cubic Zr3P4 (zirconium phosphide) [I-43d, #220] | PET-OMat-S (machine-learned potential) | B0 129 GPa
Nb3S2 [I4/mmm] | HSE06+D3(BJ) | B0 164 GPa
LaGaAl3 [I4mm] | PET-MAD-S 1.6 (machine-learned potential) | B0 78 GPa
rhombohedral barium titanate, at 10 GPa | r²SCAN | B0 224 GPa [experiment: BaTiO3 (rhombohedral perovskite, R3m): bulk modulus = 124 GPa (175 K, high-pressure neutron powder diffraction)]
Pt3Au2 [P-3m1] | EAM (force field) | B0 187 GPa
rhombohedral LuFClI [R3m, #160] | HSE06+D3(BJ) | B0 37 GPa
HfNb3C2N2 [Pmmm] | PET-MAD-S 1.6 (machine-learned potential) | B0 256 GPa
cubic intermetallic LiNbRhIn [F-43m, #216] | GGA-PBEsol | B0 153 GPa
hcp iridium [P6_3/mmc, #194] | GGA-PBEsol | B0 387 GPa [experiment: Ir (Fm-3m): bulk modulus = 370 GPa (polycrystal, 298 K)]
rhombohedral PbHgSe2 (lead mercury selenide) [R3m, #160] | DFT-LDA | B0 27 GPa
trigonal intermetallic Ag3InAl6 [P-3m1, #164] | GGA-PBEsol | B0 84 GPa
orthorhombic Fe2YLaGe2Si4 [Amm2, #38] | GGA-PBEsol | B0 121 GPa
MoPd5 [P-62m] | EAM (force field) | B0 164 GPa
hexagonal InGaAlN3 (indium gallium aluminum nitride) [P6_3mc, #186] | PET-MAD-S 1.6 (machine-learned potential) | B0 178 GPa
NiCu2Sn4 [C2/m] | GGA-PBEsol | B0 94 GPa
NbMoNiAl [F-43m] | GGA-PBEsol | B0 191 GPa